Calculated properties

[PET-OMAD-S (machine-learned potential)] Li2MgPb in Fm-3m, #225: bulk modulus = 29 GPa
[GGA-PBEsol] geikielite (MgO3Ti) in R-3, #148, at 7.5 GPa: elastic constant C33 = 299.4 GPa, elastic constant C44 = 93.29 GPa, Poisson's ratio (Hill average) = 0.298, longitudinal speed of sound in a polycrystal = 9.082 km/s, transverse speed of sound in a polycrystal = 4.868 km/s, elastic Debye temperature = 756.3 K; vs observed: MgO3Ti (R-3) at ambient pressure: Debye temperature = 687 K (from elastic constants, from the density and sound velocities measured by Liebermann); MgO3Ti (ilmenite structure, R-3) at ambient pressure: longitudinal speed of sound = 8.38 km/s (polycrystal), transverse speed of sound = 4.49 km/s (polycrystal)
[GGA-PBEsol] Al6CuW in P4/mmm, #123 (remark: without LO-TO splitting): highest zone-center phonon frequency = 360 cm-1
[GGA-PBEsol] CdKP in P4/nmm, #129: density = 4.035 g/cm³, mean distance to the nearest neighbour = 2.914 Å, lattice constant a = 4.416 Å, lattice constant c = 7.702 Å, mean distance from the P site to its 4 nearest neighbours = 2.708 Å